DFT results

LaPd4B in P6/mmm, neutral Pd-on-La antisite (6-fold site), 36-atom cell | r²SCAN | average displacement of first-nearest-neighbor atoms away from the defect site: -0.067 Å | largest atomic shift in the host crystal: 0.376 Å
AlCu2Mn Heusler alloy | HSE12s | electronic density of states near the Fermi level (within about 0.4 eV): 0.257 states/eV per atom | degree of spin polarisation around EF: -19.57 % | largest local magnetic moment (spin contribution): 4.494 μB [lab value: ordered moment 4 μB (Heusler, for Mn)]
Zn3Ti3N in Fd-3m, #227, P_{N} center, 1 out of 4 | GGA-PBEsol | electronic density of states near the Fermi level (within about 0.4 eV): 0.708 states/eV per atom
CuCa4 in P-1, #2, Ag_{Cu} center, 1 out of 6 | HSE | substitutional energy: -0.43 eV
Zn4La4Si3Ge in Imm2, #44 | r²SCAN | transverse elastic wave velocity in the polycrystal: 3.211 km/s | θD^el: 372.7 K
AlN in Fm-3m, #225, Fe_{Al} center, 1 out of 16 | r²SCAN | lattice parameter a: 4.050 Å | mean distance between the dopant and its 6 nearest neighbours: 2.077 Å | relative change in volume per atom: 1.239 %
MgHg4SeTe4 in Imm2, neutral Te vacancy (site 3 of 4), 30-atom cell, from the pure elements | OFR2 (remark: doubtful: it includes the strain energy of another functional's geometry) | formation enthalpy: 1.90 eV
HfTiGe in I4/mmm, (001) surface, 22.1 Å film | MACE-MPA-0 (machine-learned potential) | E_surf: 1.72 J/m^2
Cu2NiLa(001) surface in P-1, #2, 12.0 Å thick layer | SG4 | calculated bandgap energy: 0.00 eV
m-NbLaO4, Ge_{Nb} center, 1 out of 4 | GGA-PBEsol | calculated widest DOS gap near the Fermi level EF: 3.990 eV | calculated HOMO-LUMO gap: 0.000 eV [lab value: undoped NbLaO4 (monoclinic fergusonite, C2/c): band gap 4.35 eV (powder, UV-vis diffuse reflectance)]
Bi2AgPd9 in P4/mmm, #123, neutral Pd_{Bi} center, 24 atoms/cell | r²SCAN | average displacement of first-nearest-neighbor atoms away from the defect site: -0.037 Å | largest atomic shift in the host crystal: 0.065 Å
Ga3B2P3Sb2 in R3m | HSE (remark: doubtful: it includes the strain energy of another functional's geometry) | enthalpy of formation: -0.02 eV per atom
BaLaFeO4 in I4mm | GGA-PBEsol | electronic density of states near the Fermi level (within about 0.2 eV): 0.303 states/eV per atom | degree of spin polarisation around EF: -71.00 % | largest local magnetic moment (spin contribution): 2.782 μB
ZnPtBa(11-20) surface in P-6m2, #187, 8.8 Å thick layer | HSE | calculated bandgap energy: 0.00 eV
Cd2GeSe4 in I-42m, #121 | PET-MAD-S 1.6 (machine-learned potential) | bulk modulus B0: 29 GPa
Ta2TiZr3Ge4 in Amm2, #38 | optB88-vdW | enthalpy of formation: -0.58 eV per atom
CuLa3GeS7 in P63, #173, P_{S} center (site 2 of 3), 1 out of 14 | r²SCAN | lattice parameter a: 10.40 Å | length of lattice vector c: 5.925 Å | mean separation between the doped site and its nearest neighbour (NN): 2.206 Å | relative change in volume per atom: 0.520 %
Zn8S5Se3 in Pmm2, As substituting for Se (site 2 of 2), 1 in 6 | N12 (remark: doubtful: it includes the strain energy of another functional's geometry) | substitutional energy: 2.05 eV
La3Cu2Zn in P4/mmm, (110) surface, 5.1 Å film | r²SCAN | electron work function: 2.65 eV
AuPt2Te3(0001) surface in P-3m1, #164, 10.2 Å thick layer | PET-MAD-S 1.6 (machine-learned potential) | E_surf: 0.24 J/m^2
Al5NiLa3 in P31m, #157 | r²SCAN | electronic density of states near the Fermi level (within about 0.4 eV): 0.608 states/eV per atom
PbCo8Mn4Sb3 in Pm-3m, #221 | r²SCAN | calculated bandgap energy: 0.00 eV
Zn4CuCa2Si3 in C222, #21 | r²SCAN | electronic density of states near the Fermi level (within about 0.4 eV): 0.255 states/eV per atom
CrNa3O4(100) surface in I-42m, #121, 12.5 Å thick layer | GGA-PBEsol | net spin moment: 0.12 Bohr magnetons per atom